{"formula": "lithium metathioborate", "sg": "#160", "xc": "GW (G0W0 from PBE)", "computed VBM–CBM gap [eV]": 2.20}
{"formula": "zinc-blende gallium arsenide", "case": "-3% [111] uniaxial strain", "xc": "GW (G0W0 from PBE)", "computed VBM–CBM gap [eV]": 0.33, "lab value": "unstrained GaAs (zincblende, F-43m): band gap 1.43 eV"}
{"formula": "Hf3SnO8", "sg": "P-4m2", "xc": "r²SCAN", "computed VBM–CBM gap [eV]": 3.30}
{"formula": "arsenic trioxide", "case": "nanosheet", "xc": "HSE", "computed VBM–CBM gap [eV]": 5.22}
{"formula": "Zn₂SeTe", "sg": "#156", "case": "-3.6% [0001] uniaxial strain", "xc": "PBE+D3(BJ)", "computed VBM–CBM gap [eV]": 0.88, "lab value": "unstrained ZnSe0.5Te0.5 (alloy, F-43m): band gap 2.12 eV"}
{"formula": "cesium hexafluoroniobate", "sg": "#148", "case": "-0.5% [0001] uniaxial strain", "xc": "optB88-vdW", "computed VBM–CBM gap [eV]": 5.38}
{"formula": "PbGe₂Si₇", "sg": "#160", "xc": "GFN1-xTB (tight binding)", "computed VBM–CBM gap [eV]": 0.00}
{"formula": "CsCu₃HfSe₄", "sg": "#215", "xc": "GGA-PBE", "computed VBM–CBM gap [eV]": 0.86}
{"formula": "AuAsO₂", "sg": "#166", "xc": "GGA-PBEsol", "computed VBM–CBM gap [eV]": 0.26}
{"formula": "chalcopyrite silver aluminum telluride", "case": "biaxial ε∥ = +0.8%, (001) plane", "xc": "HSE06@PBE", "computed VBM–CBM gap [eV]": 1.83, "lab value": "unstrained AgAlTe2 (I-42d): band gap 2.27 eV"}
{"formula": "6H-silicon carbide", "xc": "GW (G0W0 from PBE)", "computed VBM–CBM gap [eV]": 2.86, "lab value": "band gap 3.0 eV (6H, 300 K)"}
{"formula": "rock-salt strontium telluride", "xc": "HSE", "computed VBM–CBM gap [eV]": 2.62, "lab value": "smallest direct gap 3.6 eV (optical spectroscopy)"}
{"formula": "Cd₃Ga₂O₆", "sg": "#160", "case": "+3% [112̄0] uniaxial strain", "xc": "GGA-PBEsol", "computed VBM–CBM gap [eV]": 0.00}
{"formula": "Nb₂CSi", "sg": "#59", "case": "3 GPa", "xc": "GGA-PBEsol", "computed VBM–CBM gap [eV]": 0.00}
{"formula": "Sr₂CdWO₆", "sg": "#44", "xc": "r²SCAN", "computed VBM–CBM gap [eV]": 3.40}
{"formula": "TaVN₂", "sg": "#174", "case": "+1.5% [11̄00] uniaxial strain", "xc": "LDA", "computed VBM–CBM gap [eV]": 0.00}
{"formula": "rock-salt tin selenide", "sg": "#225", "xc": "LDA", "remark": "doubtful: the gap is so narrow that the bands may be crossed or inverted", "computed VBM–CBM gap [eV]": 0.06, "lab value": "SnSe (Pnma): band gap 0.9 eV (approximate)"}
{"formula": "Ge₃Si₃N₈", "sg": "#5", "case": "+0.5% [100] uniaxial strain", "xc": "HSE06@PBE", "computed VBM–CBM gap [eV]": 4.20}
{"formula": "Nb₃CrN₄", "sg": "#44", "case": "12 GPa", "xc": "optB88-vdW", "computed VBM–CBM gap [eV]": 0.00}
{"formula": "Ag₂GaBSi₂", "sg": "#187", "xc": "GGA-PBEsol", "computed VBM–CBM gap [eV]": 0.00}
{"formula": "Mo₂Se₃Te", "sg": "#156", "case": "+1% [112̄0] uniaxial strain", "xc": "TASK", "computed VBM–CBM gap [eV]": 0.77, "lab value": "Mo2Se3Te (alloy, P63/mmc): optical gap 1.42 eV (1 layer, photoluminescence peak)"}
{"formula": "lanthanum aluminate", "sg": "#74", "xc": "HSE06@PBE", "computed VBM–CBM gap [eV]": 5.47, "lab value": "LaAlO3 (perovskite): band gap 5.6 eV (d-state bandgap)"}
{"formula": "In₂PAs", "sg": "#115", "xc": "HSE06@PBE", "computed VBM–CBM gap [eV]": 0.77}
{"formula": "ZrTiO4", "sg": "P21/m", "case": "at 10 GPa", "xc": "PBE0", "computed VBM–CBM gap [eV]": 5.28, "lab value": "ZrTiO4 (alloy, Pbcn) at ambient pressure: band gap 3.65 eV (diffuse reflectance at room temperature)"}
{"formula": "Bi2Te3", "case": "sheet, -0.5% biaxial strain in its plane", "xc": "GGA-PBE", "computed VBM–CBM gap [eV]": 0.97}
{"formula": "Sc3GaN4", "sg": "P4/mmm", "xc": "PBE0", "computed VBM–CBM gap [eV]": 1.96}
{"formula": "ZrIrCo₅Ge₆", "sg": "#35", "xc": "GGA-PBE", "computed VBM–CBM gap [eV]": 0.00}
{"formula": "Cu₂AlGaO₄", "sg": "#164", "xc": "PBE0", "computed VBM–CBM gap [eV]": 3.04, "lab value": "CuAl0.5Ga0.5O2 (alloy, R-3m): band gap 2.84 eV (optical absorption)"}
{"formula": "BaSrGe₂O₆", "sg": "#123", "xc": "WC", "computed VBM–CBM gap [eV]": 0.00}
{"formula": "NaLaSn₂O₆", "sg": "#225", "xc": "GGA-PBE", "computed VBM–CBM gap [eV]": 1.30}
{"formula": "TlSe-type thallium indium ditelluride", "xc": "GGA-PBEsol", "computed VBM–CBM gap [eV]": 0.15, "lab value": "band gap 0.86 eV (indirect)"}
{"formula": "In₃AlP₂As₂", "sg": "#25", "case": "biaxial ε∥ = +3%, (001) plane", "xc": "HSE06@PBE", "computed VBM–CBM gap [eV]": 0.87}